Calculated properties

crystal  symmetry  experiment  method  mean atomic volume [Å³/atom]
CaVCrB6  Imm2, #44  -  HSE06  9.3
Pd3PtO2Cl4  C2/m  -  HSE06  20.4
Ni6Ag2SnPb11  Pm, #6  -  HSE06  22.3
Cs2MoOF5  I4mm, #107  -  r²SCAN  21.0
Sc2Rh4Ag2B  I4/mmm, #139  -  HISS  14.7
Nb3MoAl4  I4mm  -  TM  16.5
AgSeO3  P21/m, #11  -  rVV10  14.7
ordered Hf0.5Zr2.5C2N  C2/m, #12  -  SevenNet-l3i5 (machine-learned potential)  12.8
ThPt2  I4/mmm, #139  -  r²SCAN  21.1
IrNiRhAl4  Amm2  -  r²SCAN  14.2
SrCaCdP2  Cmc21, #36  -  PET-OMat-S (machine-learned potential)  25.3
Ni2ZnSn3Pb  Cm, #8  -  MACE-MPA-0 (machine-learned potential)  20.9
CoCu2  P-6m2, #187  -  PET-OMat-S (machine-learned potential)  11.5
Cu6Al  R-3m, #166  -  PBEsol  11.8
V4Co4Ni  I4/mmm, #139  -  r²SCAN  11.3
FeMnPtPd2Ni3  Pm, #6  -  PBEsol  12.7
CuTeSeCl  P21/c, #14  -  r2SCAN+D3(BJ)  25.0
RbNa2Au3Bi2  R-3m  -  HSE06  28.8
La6PAs5  C2/m  -  r²SCAN  29.5
NbRh  P4/mmm  volume = 15.38 Å³/atom (diffraction)  r²SCAN  15.6
LaIrPtSi2  P4/nmm, #129  -  PET-OMAD-S (machine-learned potential)  17.5
KLaSSe  R3m, #160  -  r²SCAN  30.8
K2CaSn2S4  C2/m, #12  -  HSE06  31.6
Cs2PbCl2IBr  Fmm2  -  PBEsol  41.3
ordered InTa0.5Nb0.5O4  C2, #5  -  r²SCAN  12.2
TiPtGe2  Pmc21  -  r²SCAN  16.7
Fr2KYBr6  Fm-3m, #225  -  r²SCAN  41.0
lithium bisulfide  Ama2, #40  volume = 15.90 Å³/atom (diffraction)  r²SCAN  15.6
InGa3As2Sb2  Fmm2  -  PBEsol  26.9
Ag2InGa2Sn3  C222, #21  -  r2SCAN+SOC  22.2
LiO2Cl  P42/ncm, #138  volume = 14.35 Å³/atom (293 K, diffraction)  HSE06+D3  14.0
platinum  Fm-3m, #225  volume = 15.08 Å³/atom (diffraction)  r2SCAN+SOC  15.3